Simulation summary

FeCo2Pt (space group Pmm2), +0.8% uniaxial strain along [010] / AM05 / computed band gap Eg: 0.0 eV
As4Ga3In2N (space group R3m, no. 160) / LDA / formation energy: -0.2 eV/atom
Ga4O8Si (space group C2/m, no. 12) / PBEsol / electron band mass: 0.29 m_e
AlMo3 (space group Fm-3m, no. 225) / WC / N(E) within ~0.2 eV of EF: 0.817 states/eV per atom / average electron speed at the Fermi level: 4.567 10⁵ m/s
Br2Mn, 2D sheet / HSE06 (remark: not the ground state) / largest atomic spin magnetic moment: 4.570 μ_B
AlAs6GaIn4 (space group Cm, no. 8) / PBEsol / computed band gap Eg: 0.0 eV
Co5Mn2Pt3 (space group P3m1, no. 156) / PET-OMat-S (machine-learned potential) / formation energy: 0.1 eV/atom
orthorhombic perovskite BaO3Ti, at p = 6 GPa / PBE / frequency of the lowest Γ-point optical mode (negative values denote imaginary frequencies): -82.81 1/cm / average ε∞: 6.047 / long-wavelength index of refraction (isotropic average): 2.459 [measured: BaO3Ti (orthorhombic, Amm2) at ambient pressure: refractive index = 2.395 (at 589 nm, least principal value); BaO3Ti (tetragonal perovskite, P4mm) at ambient pressure: electronic permittivity = 5.3 (single crystal, ellipsometry)]
HfO8Ti2Zr (space group Pmm2, no. 25), strained +1.5% in shear between [001] and [010] / PBEsol / mean nearest-neighbour distance: 1.978 Å / min. Zr–1NN distance: 2.020 Å / longest center-to-vertex distance in the Zr coordination polyhedron: 2.179 Å
zinc-blende CdTe / LDA / second-order elastic constant C44: 18.22 GPa / Poisson's ratio (Voigt–Reuss–Hill average): 0.380 / aggregate compressional wave velocity VP: 3.295 km s⁻¹ / transverse elastic wave velocity in the polycrystal: 1.450 km s⁻¹ / θD^el: 152.6 K [measured: C44 = 19.5 GPa, Poisson's ratio = 0.41 (zincblende), longitudinal speed of sound = 3.35 km/s (zincblende), transverse speed of sound = 1.7 km/s (zincblende, 300 K), Debye temperature = 163 K (sphalerite, 0 K)]
CoOPdSe (space group R3m, no. 160) / r2SCAN / N(E) within ~0.2 eV of EF: 0.444 states/eV per atom / average electron speed at the Fermi level: 2.832 10⁵ m/s
H8KLi3N4 (space group I-4, no. 82) / PBEsol / ρ: 1.243 g cm⁻³ / mean nearest-neighbour distance: 1.336 Å / cell length a: 5.008 Å / cell parameter along the c axis: 13.21 Å / mean K-site bond distance (CN = 14): 2.955 Å